DFT results

formula  space group  case  functional  remark  result  lab value
rhombohedral ScGa3O6  R3  -  DFT-PBEsol  -  formation energy per atom -2.35 eV per atom  -
In4As3Sb  Cm  -1% biaxial strain in the (001) plane  PET-OMat-S (machine-learned potential)  -  cell volume per atom 31.0 A^3/atom  -
SnGe2Se3  P-3m1  -  DFT-PBEsol  -  unit-cell parameter a 4.019 Å; lattice parameter c 9.886 Å; volumetric mass density 6.015 g/cm³; mean distance to the closest neighbouring atom 2.823 Å; shortest Sn–X distance (X in the first shell) 2.946 Å; d_max from Sn to its first coordination shell 2.946 Å  -
rhombohedral MgTi4O8  R-3m  -  DFT-r2SCAN  -  unit-cell parameter a 5.986 Å; lattice parameter c 14.14 Å; volumetric mass density 3.903 g/cm³; mean distance to the closest neighbouring atom 2.002 Å; shortest Mg–X distance (X in the first shell) 2.141 Å; d_max from Mg to its first coordination shell 2.141 Å  -
Ba3P4  Fdd2  -  DFT-PBE  -  cell volume per atom 30.8 A^3/atom  volume = 29.74 Å³/atom (diffraction)
trigonal W2SSeTe2  P3m1  -1.5% isotropic strain within the (0001) plane  rev-vdW-DF2  without LO-TO splitting  ω_max(Γ) 389 cm-1  -
rhombohedral KLiNb2O6  R3m  R3m ordered phase, 70% dissimilar pairs  WC  -  conduction-band effective mass 2.37 m₀  -
3R-MoTe2  -  -  RPBE  -  computed Eg (direct) 1.090 eV  MoTe2 (P63/mmc): smallest direct gap = 1.06 eV (roughly, as the A exciton's energy, at an unstated temperature, by spectroscopic ellipsometry, on exfoliated multilayer flakes)
YLuCl6  -  sheet, isotropic in-plane strain of +3%  HSE06@PBE  -  computed electronic band gap 6.94 eV  -
antifluorite Na2S  -  -0.5% isotropic strain within the (001) plane  DFT-PBE  -  volumetric mass density 1.850 g/cm³; mean distance to the closest neighbouring atom 2.833 Å; shortest Na–X distance (X in the first shell) 2.833 Å; d_max from Na to its first coordination shell 2.833 Å; perpendicular strain ε⊥ along the (001) normal 0.293 %  unstrained Na2S (Fm-3m): density = 1.86 g/cm³ (printed as specific gravity)
YCuTi2O6  Pmn21  -  SevenNet-0 (machine-learned potential)  -  Hill-averaged shear modulus GH 42.34 GPa; aggregate Young's modulus Y (VRH) 111.9 GPa; Poisson's ratio (Voigt–Reuss–Hill average) 0.322; polycrystalline P-wave velocity 5.709 km/s; polycrystalline transverse sound velocity 2.928 km/s; θD^el 431.7 K  -
tetragonal Rb2Mg2SbBi  P4mm  uniaxial strain ∥ [001]: +1%  DFT-PBE  -  elastic strain energy 0.205 meV/atom; stress along the uniaxial loading direction (positive for tension) 0.196 GPa  -
Sr2TiBiSe6  P4/mmm  -  SevenNet-l3i5 (machine-learned potential)  -  min. optical phonon freq. at Γ (imag. as negative) -145.3 cm-1  -
w-BN  P63mc  +1.5% isotropic strain within the (0001) plane  HSE06@PBE  -  computed Eg (direct) 9.644 eV  BN (hexagonal (h-BN), P63/mmc): smallest direct gap = 6.45 eV (film, doped, 300 K, photocurrent excitation spectroscopy)
tetragonal In2Ga3Sb5  I-4m2  +2.4% biaxial (001) strain at constant perpendicular cell length  vdW-DF-cx  doubtful  elastic strain energy 10.86 meV/atom  -
Y6ScInN8  C2/m  +4.5% uniaxial strain along [100], other dimensions held  SevenNet-0 (machine-learned potential)  -  elastic strain energy 25.32 meV/atom; stress along the uniaxial loading direction (positive for tension) 12.62 GPa  -
rock-salt TlCl  -  -  DFT-r2SCAN  -  directional harmonic mean hole mass ⟨1/mh*⟩⁻¹ 0.478 m₀  TlCl (Pm-3m): hole mass = 0.58 m_e (along [100], polaron mass, X point, parallel to 100, cyclotron resonance)
B2 CoGa  Pm-3m  -  DFT-PBEsol  -  cell volume per atom 11.5 A^3/atom  volume = 11.98 Å³/atom (diffraction)
orthorhombic CrMoO6  Amm2  6 GPa  DFT-r2SCAN  doubtful  computed electronic band gap 1.42 eV  -
rhombohedral Mg2TiSiO6  R3  uniaxial strain ∥ [1-100]: -3%, transverse dimensions constant  DFT-PBE  -  conduction-band effective mass 2.32 m₀  -
monoclinic HfZrSiGe  Pm  +2% biaxial (001) strain at constant perpendicular cell length  PET-MAD-S 1.6 (machine-learned potential)  -  elastic strain energy 12.63 meV/atom; average in-plane stress (tensile positive) 5.447 GPa  -
trigonal W4S3Se5  P3m1  +2% isotropic strain within the (0001) plane  revTPSS  -  directional harmonic mean hole mass ⟨1/mh*⟩⁻¹ 0.712 m₀  -
orthorhombic perovskite RbNbO3  -  -  DFT-PBE  -  computed electronic band gap 2.22 eV  -
rhombohedral WMoZn12  R-3m  -4.5% isotropic strain within the (0001) plane  DFT-PBE  -  perpendicular strain ε⊥ along the (0001) normal 2.402 %  -